{"compound": "orthorhombic Sr2RuO2S2", "space_group": "Imm2, no. 44", "system": "under uniaxial strain of +1.5% in the [001] direction, other dimensions fixed", "method": "PBE", "average DOS within approximately ±0.2 eV of the Fermi level [states/eV per atom]": 0.439, "strain energy [meV per atom]": 1.673, "uniaxial stress σ (positive in tension) [GPa]": 1.999}
{"compound": "monoclinic MnFeGaAs", "space_group": "P21, no. 4", "system": "under biaxial strain of +2.25% in the (010) plane, other dimensions fixed", "method": "PBE", "average DOS within approximately ±0.2 eV of the Fermi level [states/eV per atom]": 0.656, "spin polarization ratio near the Fermi energy [%]": -53.98, "highest spin moment of any atom [μ_B]": 1.993}
{"compound": "cubic CeSn3", "space_group": "Pm-3m, no. 221", "method": "WC", "average DOS within approximately ±0.2 eV of the Fermi level [states/eV per atom]": 1.329}
{"compound": "tetragonal Nb2WMo2", "space_group": "I4/mmm, no. 139", "system": "-4.5% uniaxial strain parallel to [100]", "method": "PBE", "average DOS within approximately ±0.2 eV of the Fermi level [states/eV per atom]": 0.543, "strain energy [meV per atom]": 39.23, "uniaxial stress σ (positive in tension) [GPa]": -17.05}
{"compound": "trigonal WVS3Te", "space_group": "P3m1, no. 156", "method": "LDA", "average DOS within approximately ±0.2 eV of the Fermi level [states/eV per atom]": 0.570, "highest spin moment of any atom [μ_B]": 0.001, "spin polarization ratio near the Fermi energy [%]": -29.14}
{"compound": "hexagonal Mo5Ni", "space_group": "P-6m2, no. 187", "method": "PBEsol", "average DOS within approximately ±0.2 eV of the Fermi level [states/eV per atom]": 1.105}
{"compound": "ZrCl3", "space_group": "P63/mcm", "system": "+1.6% biaxial strain in the (0001) plane", "method": "r2SCAN+D3(BJ)", "remark": "doubtful: the k-points may have missed a band edge, or a crossing of bands", "average DOS within approximately ±0.2 eV of the Fermi level [states/eV per atom]": 0.059}
{"compound": "tetragonal Pb2FeHgO4", "space_group": "P4/mmm, no. 123", "method": "WC", "average DOS within approximately ±0.2 eV of the Fermi level [states/eV per atom]": 0.275, "spin polarization ratio near the Fermi energy [%]": -70.11, "highest spin moment of any atom [μ_B]": 2.603}
{"compound": "tetragonal NbPtAl2", "space_group": "I-4m2, no. 119", "system": "constrained to the NbNiAl2 lattice", "method": "r2SCAN", "average DOS within approximately ±0.2 eV of the Fermi level [states/eV per atom]": 0.797, "mean magnitude of the group velocity on the Fermi surface [10⁵ m/s]": 3.154}
{"compound": "rhombohedral NiFe", "space_group": "R-3m, no. 166", "system": "+1% uniaxial strain parallel to [11-20]", "method": "PBE", "average DOS within approximately ±0.2 eV of the Fermi level [states/eV per atom]": 0.897, "mean magnitude of the group velocity on the Fermi surface [10⁵ m/s]": 3.456, "spin polarization ratio near the Fermi energy [%]": -48.01, "highest spin moment of any atom [μ_B]": 2.429, "experiment": "unstrained NiFe (alloy, Fm-3m): ordered moment = 2.6 μB (for Fe, neutron diffuse scattering)"}
{"compound": "tetragonal AlAg", "space_group": "P4/nmm, no. 129", "system": "constrained to the AlCu lattice", "method": "PBE", "average DOS within approximately ±0.2 eV of the Fermi level [states/eV per atom]": 0.193, "mean magnitude of the group velocity on the Fermi surface [10⁵ m/s]": 10.26}
{"compound": "L12 MnNi3", "space_group": "Pm-3m", "method": "LDA", "average DOS within approximately ±0.2 eV of the Fermi level [states/eV per atom]": 1.299, "mean magnitude of the group velocity on the Fermi surface [10⁵ m/s]": 1.966, "spin polarization ratio near the Fermi energy [%]": 21.94, "highest spin moment of any atom [μ_B]": 2.764, "experiment": "ordered moment = 3.2 μB (for Mn, ordered alloy)"}
{"compound": "AuScO2", "space_group": "P4/mmm", "method": "r2SCAN", "average DOS within approximately ±0.2 eV of the Fermi level [states/eV per atom]": 0.471, "mean magnitude of the group velocity on the Fermi surface [10⁵ m/s]": 2.557}
{"compound": "rhombohedral HfWC2", "space_group": "R-3m, no. 166", "system": "under biaxial strain of +2.4% in the (11-20) plane, other dimensions fixed", "method": "PBE", "average DOS within approximately ±0.2 eV of the Fermi level [states/eV per atom]": 0.295, "mean magnitude of the group velocity on the Fermi surface [10⁵ m/s]": 5.785, "strain energy [meV per atom]": 28.23, "average in-plane stress (σ_xx + σ_yy)/2 (tensile > 0) [GPa]": 15.83}
{"compound": "orthorhombic Hf2NbTi2C5", "space_group": "Imm2, no. 44", "system": "(001) plane strained biaxially by -1%", "method": "r2SCAN", "average DOS within approximately ±0.2 eV of the Fermi level [states/eV per atom]": 0.191, "strain energy [meV per atom]": 4.433, "average in-plane stress (σ_xx + σ_yy)/2 (tensile > 0) [GPa]": -6.316}
{"compound": "trigonal MoPt", "space_group": "P-3m1, no. 164", "system": "constrained to the MoRu lattice", "method": "PBEsol", "average DOS within approximately ±0.2 eV of the Fermi level [states/eV per atom]": 1.111}